formula  space group  method  result  experiment
MgNb2N4  Ima2  r²SCAN  magnetic moment 0.00 μB per atom  -
tetragonal ZrMnAu2  No. 129  r²SCAN  largest atomic moment 4.09 μB; magnetisation 0.00 T; size of the spin polarisation at Fermi level 0.00 %; lead of parallel spins over the best other order -368 meV per magnetic atom  -
rhombohedral diboron trisulfide (B2S3)  No. 146  r²SCAN  volume 52.9 Å³ per atom  B2S3 (P21/c): volume 20.04 Å³/atom (diffraction)
hexagonal Re4Os5B  No. 187  r²SCAN  bulk modulus 410 GPa  -